| Compound | Space group | System | Method | Volume [Å³ per atom] | lab value |
|---|---|---|---|---|---|
| PSi | Pnnm, no. 58 | at 8 GPa | HSEsol | 15.9 | PSi (Cmc21) at ambient pressure: volume = 20.64 Å³/atom (293 K, diffraction) |
| IrSn8 | P-62m | - | r2SCAN | 25.8 | - |
| Y2PdMn3Sn4 | P-4m2 | - | PET-OMat-S (machine-learned potential) | 22.0 | - |
| rhombohedral graphite (C) | - | +0.75% uniaxial strain along [11-20] | rev-vdW-DF2 | 8.8 | unstrained C (R-3m): volume = 8.74 Å³/atom (diffraction) |